formula & space group & system & theory & remark & result & experiment \\
\hline
tetragonal TiPbO₃ & P4mm, No. 99 & [100], [001] shear strain component = +1.2% & PBE0-1/3 & - & calculated band gap 4.4 eV & - \\
La₂PSb & P4/mmm, No. 123 & constrained to the La₂AsSb lattice & r2SCAN & - & lowest zone-center optical phonon frequency (negative if imaginary) 56.79 cm-1 & - \\
Hf2PtNiGe2 & R3m & - & HSE06 & - & calculated band gap 1.0 eV & - \\
HgPt₄ & R3̄m, No. 166 & - & WC & - & D(E) averaged from about 0.2 eV below to about 0.2 eV above E_F 1.355 states/eV per atom & - \\
Al₄CS₄ & Cmc2₁, No. 36 & - & PBEsol & - & mean high-frequency relative permittivity 5.580; n_∞ (orientational average) 2.362 & - \\
IrRhMo₂ & Pmmm, No. 47 & - & PBEsol & - & lowest zone-center optical phonon frequency (negative if imaginary) 129.4 cm-1; electron-phonon coupling parameter 0.349; electron mean free path λ (300 K) 12.73 nm & - \\
zinc-blende CdS & F4̄3m, No. 216 & under biaxial strain of +3% in the (111) plane & r2SCAN & - & lowest zone-center optical phonon frequency (negative if imaginary) 213.1 cm-1; lattice thermal conductivity at room temperature, averaged over x, y and z 15.98 W m⁻¹ K⁻¹; κ_lat ⊥ c at room temperature 16.44 W m⁻¹ K⁻¹; κ_L along the c axis at room temperature 15.05 W m⁻¹ K⁻¹; mean κ_lat of the monoisotopic crystal at room temperature 16.67 W m⁻¹ K⁻¹ & unstrained CdS (P63mc): thermal conductivity = 20 W/(m K) (283 K, handbook value), thermal conductivity = 20 W/(m K) (along c, 300 K); unstrained CdS (greenockite, P63mc): thermal conductivity = 14 W/(m K) (in the basal plane) \\
Ag₃SO₄F & P4̄3m, No. 215 & - & PBEsol & - & lowest zone-center optical phonon frequency (negative if imaginary) 30.24 cm-1 & - \\
MnCo3Ga4 & P4/mmm & - & SCAN+rVV10 & - & mean atomic volume 12 Å^3/atom & - \\
PbPO₂Br & I4mm, No. 107 & - & r2SCAN & - & harmonic average of the effective mass of holes over crystal directions 0.826 m₀ & - \\
Ni₂PdCo & R3m, No. 160 & under biaxial strain of -1.2% in the (0001) plane & PBEsol+DMFT & - & maximum dynamically screened moment of a d shell in the paramagnetic state 1.166 μ_B; largest instantaneous d-electron local moment 1.746 μ_B; quasi-particle mass in units of the bare band mass 2.579 & - \\
PtTe5 & P2/m & - & PBEsol & - & D(E) averaged from about 0.4 eV below to about 0.4 eV above E_F 0.362 states/eV per atom & - \\
HfRbCsBr₄I₂ & Cm, No. 8 & - & PBEsol & doubtful & harmonic average of the effective mass of holes over crystal directions 1.164 m₀ & - \\
Ag₂Ni₃Mg & P3̄m1, No. 164 & constrained to the MgPd₃Ag₂ lattice & PBEsol & - & calculated band gap 0.0 eV & - \\
Ga₅P₂As₃ & C2, No. 5 & - & r2SCAN & - & harmonic average of the effective mass of holes over crystal directions 0.168 m₀ & - \\
CsAuZnTe2 & Cmme & - & r2SCANh & - & calculated min. direct gap 2.758 eV & - \\
SnSiO4 & I-4 & -2.4% uniaxial strain along [100] & r2SCAN & - & mean atomic volume 18 Å^3/atom & - \\
V4Mo & R-3m & at 4 GPa & PBEsol & - & D(E) averaged from about 0.2 eV below to about 0.2 eV above E_F 1.329 states/eV per atom & - \\
Cd₂Mg₂S₃Se & P3m1, No. 156 & - & PBEsol & - & harmonic average of the effective mass of holes over crystal directions 0.427 m₀; shear modulus (VRH average) 16.49 GPa; E_VRH 45.04 GPa; C11 80.24 GPa; C12 47.89 GPa & - \\
Mo₂CaO₅ & P2₁/m, No. 11 & under biaxial strain of +1.5% in the (100) plane & PBEsol & doubtful: it relaxed to a cell whose proportions differ from the given one's by over 8%; without LO-TO splitting & highest phonon wavenumber at q = 0 (without LO–TO splitting) 827 cm-1 & - \\
D019 Mg₃Y & - & - & r2SCAN & - & D(E) averaged from about 0.2 eV below to about 0.2 eV above E_F 0.751 states/eV per atom & - \\
Pd₄Mo & R3̄m, No. 166 & under biaxial strain of +0.75% in the (0001) plane & HSE06 & - & mean atomic volume 15 Å^3/atom & - \\
ZnPt₂Cu & I4̄m2, No. 119 & - & r2SCAN & - & ρ_calc 15.37 g/cm^3; avg. NN distance r_NN 2.686 Å; length of lattice vector a 3.799 Å; c 7.772 Å; mean distance d_avg of the 12 nearest atoms from the Cu site 2.707 Å & - \\
BiLaO₂S & P3m1, No. 156 & - & HSE06 & - & calculated band gap 3.5 eV & - \\
Al₅Ga & P3̄m1, No. 164 & - & r2SCAN & - & formation energy 0.0 eV per atom & - \\
ScAgSSe & Cm & -3% biaxial strain in the (010) plane & MACE-MPA-0 (machine-learned potential) & - & total energy per atom referenced to zero strain 11.96 meV/atom; avg. in-plane stress (+ = tension) -3.144 GPa & - \\
PoCl & C2/m, No. 12 & under biaxial strain of +1.5% in the (001) plane & HSE06+D3(BJ) & - & calculated min. direct gap 0.989 eV & - \\
NbRhCo2 & P4/mmm & - & PBEsol & without LO-TO splitting & highest phonon wavenumber at q = 0 (without LO–TO splitting) 253 cm-1 & - \\
ZnLi₂GeS₂Se₂ & C2, No. 5 & - & optB88-vdW & - & average electron effective mass 0.22 m₀ & - \\
hexagonal Y₂O₃ & P3̄m1, No. 164 & [0001], [112̄0] shear strain component = +3.6% & r2SCAN & - & lowest zone-center optical phonon frequency (negative if imaginary) 139.5 cm-1; mean high-frequency relative permittivity 4.113; n_∞ (orientational average) 2.028 & unstrained Y2O3 (7-coordinated Y): refractive index = 1.97 (at 589 nm, mean over crystal directions if anisotropic); unstrained Y2O3 (Ia-3): electronic permittivity = 3.72 (square of refractive index) \\
PbBiVO5 & P-1 & -1% uniaxial strain along [001] & r2SCAN & - & mean atomic volume 16 Å^3/atom & - \\
Pt₃WS₈ & P3̄m1, No. 164 & - & rVV10 & without LO-TO splitting & highest phonon wavenumber at q = 0 (without LO–TO splitting) 335 cm-1 & - \\